At the DFT-LDA level, a substitutional tin impurity at the scandium site (Sn_Sc) in O4SbSc (Cmmm) (substituted fraction x = 1/4) (remark: doubtful: it includes the strain energy of another functional's geometry) shows a substitutional energy of 5.74 eV. At the MACE-MPA-0 (machine-learned potential) level, a (1 0 0)-oriented surface of güggenite (Cu2MgO3) (8.1-Å-thick slab) shows a surface energy of 0.79 J/m^2. Measurements on Ge2SSe (alloy, Pnma) find an ionisation energy of 5.6 eV (XPS). According to DFT-LDA, an isolated sheet of Ge2SSe (P21/m) (3 monolayers) has an ionization energy of 4.93 eV. According to DFT-LDA, O substituting for N in Al2NP (P3m1) (1 in 9) (remark: doubtful) has a total spin moment ms of the cell of 0.481 Bohr magnetons and a maximum atom-resolved spin moment of 0.046 Bohr magnetons. According to DFT (PBE), Ge substituting for Si in sillimanite (Al2SiO5) (Pnma) (1 in 4) has a substitutional energy of 3.64 eV. According to DFT (PBEsol), CaSO4 (calcium sulphate) (Pmn21) has a unit-cell parameter a of 6.867 Å, a b-axis length of 4.741 Å and a unit-cell edge length c of 4.704 Å. According to SevenNet-0 (machine-learned potential), C2HfNb (P4/mmm) has a ΔEf of -0.80 eV atom⁻¹. According to DFT-LDA, FePt2Ni5 (P4/mmm) has a density of states within about 0.4 eV of the Fermi energy of 1.338 states/eV per atom, a spin polarisation near the Fermi level of -34.23 % and a maximum atom-resolved spin moment of 2.743 Bohr magnetons. According to r2SCAN meta-GGA, a (1 1 1)-oriented surface of CuNi3 (Pm-3m) (4.0-Å-thick slab) (remark: doubtful) has a magnetic moment per atom of 0.57 μB per atom. At the r2SCAN meta-GGA level, a (11-20)-oriented surface of AlAsGaSb (P3m1) (8.4-Å-thick slab) (remark: doubtful: it includes the strain energy of another functional's geometry) shows a surface energy of 0.55 J/m^2. According to DFT (PBEsol), a substitutional copper impurity at the cobalt site (Cu_Co) (6-fold site) in Co7Si6Zr4 (Im-3m) (substituted fraction x = 1/14) has a unit-cell parameter a of 7.691 Å, an average bond length at the dopant site (6 nearest neighbors) of 2.566 Å and a relative change in mean atomic volume of 1.345 %. At the DFT (PBEsol) level, neutral antisite zinc on the magnesium sublattice (Zn_Mg) (site 1 of 2) in CdMgO3Zn (P3m1) (supercell of 36 atoms) shows an average outward movement of the atoms coordinating the defect site of 0.010 Å and a displacement d_max of the most displaced host atom of 0.028 Å. At the DFT (PBE) level, a (0 1 0)-oriented surface of C3Ge2Si6Sn (Cm) (10.8-Å-thick slab) shows a mean NN distance of 2.033 Å, a separation of the film's two opposite outermost atomic planes of 10.13 Å and a shortest interatomic contact of 1.804 Å. At the PBE+D3(BJ) level, Cl substituting for Te (3-fold site) in Bi2Te3 (R-3m) (1 in 21) shows a unit-cell parameter a of 4.421 Å, a unit-cell edge length c of 29.81 Å, an average bond length at the dopant site (3 nearest neighbors) of 2.997 Å and a relative change in mean atomic volume of 0.005 %. According to PET-OMAD-S (machine-learned potential), a (11-20)-oriented surface of Cl4PbSr (R-3m) (7.5-Å-thick slab) has a surface energy of 0.27 J/m^2. According to DFT (PBEsol), S substituting for As (site 2 of 2) in In3NAs2 (P3m1) (12.5% S) has a density of states within about 0.4 eV of the Fermi energy of 0.123 states/eV per atom. At the DFT-LDA level, a (0 1 0)-oriented surface of Al4NiTi (Amm2) (3.9-Å-thick slab) (remark: doubtful: it includes the strain energy of another functional's geometry) shows a surface energy of 1.78 J/m^2. At the PBE+D3(BJ) level, HfS2Se6Zr3 (Pm) shows a unit-cell parameter a of 6.411 Å, a b-axis length of 3.707 Å and a unit-cell edge length c of 11.98 Å. At the r2SCAN meta-GGA level, As3GaIn5P3 (Pm) shows a theoretical bandgap energy of 0.74 eV. According to DFT (PBE), a neutral vacancy on the oxygen sublattice (V_O) (4-fold site) in ferroelectric orthorhombic zirconium dioxide (24-atom cell, O-rich growth conditions) (remark: doubtful: it includes the strain energy of another functional's geometry) has an E_form of 5.72 eV. According to PBE+D3(BJ), an isolated sheet of Cl4MgZn (P2/m) (2 monolayers) has a hole effective mass (harmonic mean over directions) of 1.108 m_0. According to SCAN, an isolated sheet of Br4Hf2N4TiZr (Fmm2) (2 monolayers) has a conduction-band effective mass of 0.37 m_0. At the DFT (PBEsol) level, a (1 0 0)-oriented surface of Cu2LaSi2 (I4/mmm) (6.2-Å-thick slab) shows a workfunction of 3.77 eV. According to revPBE+D3(BJ), Ca substituting for La in rock-salt LaAs (Fm-3m) (3.7% Ca) has a density of states within about 0.4 eV of the Fermi energy of 0.192 states/eV per atom. At the r2SCAN+SOC level, a (100)-cut slab of Ge2Si2TaW (approximately 8 Å thick, indexed in the ordered unit cell, with Pt on the outermost Ge sites) shows a theoretical bandgap energy of 0.00 eV. At the rev-vdW-DF2 level, a neutral vacancy on the titanium sublattice (V_Ti) in MoSe2Te2Ti (P-6m2) (supercell of 24 atoms) shows a density of states within about 0.4 eV of the Fermi energy of 0.384 states/eV per atom. At the SCAN level, a neutral As interstitial in GaAl4P3As2 (Cm) (30-atom cell) shows a theoretical E_LUMO − E_HOMO of 0.073 eV. At the PBE+D3(BJ)-ATM level, a substitutional aluminum impurity at the magnesium site (Al_Mg) (site 3 of 3) in CdMg5Te6 (C2) (substituted fraction x = 1/15) shows a substitutional energy of 1.41 eV. At the rev-vdW-DF2 level, a (0 1 0)-oriented surface of Ge3MoSi3W2 (Cm) (9.3-Å-thick slab) (remark: doubtful: it includes the strain energy of another functional's geometry) shows a surface energy of 2.20 J/m^2. At the DFT-LDA level, the (11-20) surface of NaBiF4 (R-3m) (8.0 Å film) shows an ionization energy of 6.52 eV. At the r2SCAN meta-GGA level, the (010) surface of PdNiSi2 (Pmn21) (5.4 Å film) shows a density of states within about 0.2 eV of the Fermi energy of 0.715 states/eV per atom. According to r2SCAN meta-GGA, the (11-20) surface of KInS2 (R-3m) (7.8 Å film) has an electron affinity χ of 2.50 eV.